Computed values

CrTi4C2N3 (R3m) was studied in vdW-DF-C09, where its net spin moment equals 0.20 μ_B/atom.
Fe3S4 (R-3m) (on the lattice of Bi3S4) was studied in HSE06, where its net spin moment equals 1.68 μ_B/atom. Experiment gives unstrained Fe3S4 (Fd-3m) a saturation moment per atom of 0.5343 μB (powder, 5 K, magnetometry).
cesium cobalt trichloride (P6_3/mmc) was studied in PBEsol+U, where its net spin moment equals 0.59 μ_B/atom.
C12H11Cl3CoN6 (P-1) was studied in OFR2, where its net spin moment equals 0.09 μ_B/atom.
TaV2C2 (C2/c) (at the lattice parameters of Zr2TaC2) was studied in r2SCAN, where its net spin moment equals 0.19 μ_B/atom.
AuFe2Y3 (P4/mmm) (at the lattice parameters of Y3Ru2Au) was studied in r2SCAN, where its net spin moment equals 0.49 μ_B/atom.
Within optPBE-vdW, Co7Fe2 (P-62m) is found to have a net spin moment of 1.74 μ_B/atom.
Within PBEsol, IrFe2 (C2/m) is found to have a net spin moment of 1.68 μ_B/atom.